formula; symmetry; case; functional; result; expt.
Rh (rhodium); P6_3/mmc; +2% biaxial strain in the (0001) plane, other dimensions held; r²SCAN; "density of states within about 0.2 eV of the Fermi energy 1.556 states/eV per atom; average electron speed at the Fermi level 3.983 10⁵ m/s; orientationally averaged unscreened plasma frequency 7.853 eV; basal-plane Drude plasma energy ħω_p 7.774 eV; intraband plasma frequency ωp (E ∥ c) 8.008 eV; ⟨ρλ⟩ (orientational average) 4.112 10⁻¹⁶ Ω m²"; "Rh (Fm-3m): product of resistivity and mean free path 4.5 10⁻¹⁶ Ω m² (film, by Fuchs' model, Fuchs-Sondheimer fit of resistivity against thickness); unstrained Rh (Fm-3m): plasma energy 5.19 eV (from infrared Drude fit, optical), plasma energy 4.16 eV (from infrared Drude fit, optical)"
Au1 Cu1 Li2 Te2; P-6m2; -; DFT-LDA; density of states within about 0.2 eV of the Fermi energy 0.026 states/eV per atom; -
Bi3GaP4; Pm; on the lattice of In3GaP4; DFT-LDA; density of states within about 0.2 eV of the Fermi energy 0.343 states/eV per atom; -
Ba1 Ga2 In2; I4/mmm; +2.4% biaxial strain in the (110) plane; PBEsol+SOC; density of states within about 0.2 eV of the Fermi energy 0.300 states/eV per atom; -
Nb1 Pd2 Zn3; P4mm; -; rVV10; density of states within about 0.2 eV of the Fermi energy 0.498 states/eV per atom; -
Ca1 Fe2 P1 Si1; I4mm; -; GGA-PBEsol; "density of states within about 0.2 eV of the Fermi energy 0.809 states/eV per atom; polycrystalline shear modulus in the Voigt-Reuss-Hill approximation 88.91 GPa; isotropic Young's modulus in the Voigt–Reuss–Hill (VRH) scheme 214.3 GPa; elastic constant C11 261.9 GPa; elastic constant C12 79.50 GPa; elastic constant C13 69.19 GPa"; -
Ag1 Au2 Y1; P4/mmm; -; HSE; "density of states within about 0.2 eV of the Fermi energy 0.485 states/eV per atom; average electron speed at the Fermi level 7.008 10⁵ m/s"; -
C1 Ga1 Ti3; Cmcm; -2.4% uniaxial strain along [001], other dimensions held; r2SCAN+SOC; "density of states within about 0.2 eV of the Fermi energy 0.607 states/eV per atom; energy relative to the unstrained structure 9.040 meV/atom; uniaxial stress (+ tensile, − compressive) -8.882 GPa"; -
Pb1 Ti2 Zn1; P4/mmm; on the lattice of Ti2ZnGa; DFT-LDA; "density of states within about 0.2 eV of the Fermi energy 0.622 states/eV per atom; average electron speed at the Fermi level 4.060 10⁵ m/s"; -
C1 N1 Ti1 V1; P4mm; -; HSE; density of states within about 0.2 eV of the Fermi energy 0.325 states/eV per atom; -
YSi2 (yttrium disilicide); P6/mmm; +3.6% uniaxial strain along [1-100]; AM05; "density of states within about 0.2 eV of the Fermi energy 0.485 states/eV per atom; average electron speed at the Fermi level 7.168 10⁵ m/s"; -
Au1 Hf2 Mo1; Fm-3m; -; MS2; "density of states within about 0.2 eV of the Fermi energy 0.770 states/eV per atom; average electron speed at the Fermi level 4.024 10⁵ m/s"; -
NbRu3; I4/mmm; on the lattice of NbAl3; WC; "density of states within about 0.2 eV of the Fermi energy 1.287 states/eV per atom; average electron speed at the Fermi level 3.733 10⁵ m/s"; -
Au2 Cu1 Zn4; R-3m; -; DFT-LDA; density of states within about 0.2 eV of the Fermi energy 0.280 states/eV per atom; -
La1 Ru1 Sn1; P4/nmm; -; rev-vdW-DF2; density of states within about 0.2 eV of the Fermi energy 0.990 states/eV per atom; -
GaB3As3P; P3m1; -; GGA-PBEsol; density of states within about 0.2 eV of the Fermi energy 0.129 states/eV per atom; -